Formula & Space group & System & Method & Remark & Highest-frequency Γ mode without LO–TO splitting [cm⁻¹] & expt. \\
\hline
2H-NbS$_2$ & P6$_3$/mmc, no. 194 & at a pressure of 6 GPa & PBE+D3(BJ) & without LO-TO splitting & 422 & NbS2 (3-layer polytype, R3m) at ambient pressure: highest zone-centre phonon = 450 cm⁻¹ (Raman spectroscopy) \\